First-principles data

| crystal | space group | experiment | functional | remark | result |
|---|---|---|---|---|---|
| tetragonal Al₂CTe | I4̄2d | - | DFT (r2SCAN) | - | electronic dielectric constant 8.37; ε_ionic 4.38; refractive index (RI) 2.89; Δn 0.139; sub-bandgap reflectance 0.237; αe 12.7 Å³ per formula unit |
| orthorhombic Y₂SiP₄O₁₅ | P2₁2₁2 | - | DFT (r2SCAN) | - | electronic dielectric constant 2.51; ε_ionic 3.56; refractive index (RI) 1.58; Δn 0.026; sub-bandgap reflectance 0.051; αe 25.0 Å³ per formula unit |
| orthorhombic LiRb₂AsO₄ | Cmc2₁ | - | hybrid DFT (HSE06) | - | electronic dielectric constant 2.50; refractive index (RI) 1.58; Δn 0.007; sub-bandgap reflectance 0.051; αe 10.6 Å³ per formula unit |
| α-NaAsF₆ | - | - | DFT (r2SCAN) | - | electronic dielectric constant 1.85; ε_ionic 1.69; refractive index (RI) 1.36; Δn 0.002; sub-bandgap reflectance 0.023; αe 5.71 Å³ per formula unit |
| antifluorite Na₂O | - | - | hybrid DFT (HSE06) | - | electronic dielectric constant 2.68; refractive index (RI) 1.64; Δn 0.000; sub-bandgap reflectance 0.058; αe 3.56 Å³ per formula unit |
| orthorhombic Ti₂FeO₅ | Cmcm | - | r²SCAN+U and HSE06 | - | electronic dielectric constant 5.06; ε_ionic 17.8; refractive index (RI) 2.25; Δn 0.100; sub-bandgap reflectance 0.148; αe 12.8 Å³ per formula unit |
| CdSe2O5 | C2/c | - | DFT (r2SCAN) | has imaginary modes | electronic dielectric constant 3.55; refractive index (RI) 1.88; Δn 0.252; sub-bandgap reflectance 0.094; αe 13.3 Å³ per formula unit; highest infrared-active longitudinal optical mode frequency 912 cm^-1 |
| CdGaSbSe | R3m | - | r²SCAN and r²SCAN+rVV10 | - | electronic dielectric constant 10.2; ε_ionic 2.66; refractive index (RI) 3.19; Δn 0.187; sub-bandgap reflectance 0.273; αe 20.4 Å³ per formula unit |
| cubic BAs | - | refractive index = 3.29 (at 657 nm, Fabry-Perot interference) | DFT (r2SCAN) | - | electronic dielectric constant 9.32; ε_ionic 0.05; refractive index (RI) 3.05; Δn 0.000; sub-bandgap reflectance 0.257; αe 4.80 Å³ per formula unit |
| T-La2CuO4 | I4/mmm | La2CuO4 (Cmce): electronic permittivity = 6 (optical reflectance) | PBEsol+U | - | electronic dielectric constant 6.24; refractive index (RI) 2.50; Δn 0.176; sub-bandgap reflectance 0.183; αe 14.1 Å³ per formula unit; highest infrared-active longitudinal optical mode frequency 732 cm^-1 |
| gallogermanate iodide sodalite (Ga₃Na₄Ge₃O₁₂I) | - | - | DFT (r2SCAN) | - | electronic dielectric constant 2.63; ε_ionic 3.36; refractive index (RI) 1.62; Δn 0.000; sub-bandgap reflectance 0.056; αe 33.3 Å³ per formula unit |
| rhombohedral RhTe₆I₃ | R3̄c | - | r²SCAN and r²SCAN+rVV10 | - | electronic dielectric constant 12.3; ε_ionic 11.3; refractive index (RI) 3.51; Δn 0.954; sub-bandgap reflectance 0.310; αe 64.8 Å³ per formula unit |
| Li4NpO5 | I4/m | - | hybrid DFT (HSE06) | - | electronic dielectric constant 3.80; refractive index (RI) 1.95; Δn 0.021; sub-bandgap reflectance 0.104; αe 11.3 Å³ per formula unit |
| trigonal Bi₄La₂O₉ | P3̄c1 | - | hybrid DFT (HSE06) | - | electronic dielectric constant 5.17; refractive index (RI) 2.27; Δn 0.037; sub-bandgap reflectance 0.151; αe 34.9 Å³ per formula unit |
| orthorhombic Pb₃O₄ | Pbam | Pb3O4 (P42/mbc): refractive index = 2.4 (pigment, visible light); Pb3O4 (tetragonal, P42/mbc): size of the birefringence = 0.01 (at 589 nm) | hybrid DFT (HSE06) | - | electronic dielectric constant 5.52; refractive index (RI) 2.35; Δn 0.200; sub-bandgap reflectance 0.162; αe 17.1 Å³ per formula unit |
| orthorhombic Cs₂Se | Pnma | - | r²SCAN and r²SCAN+rVV10 | - | electronic dielectric constant 3.85; ε_ionic 4.80; refractive index (RI) 1.96; Δn 0.032; sub-bandgap reflectance 0.106; αe 14.9 Å³ per formula unit |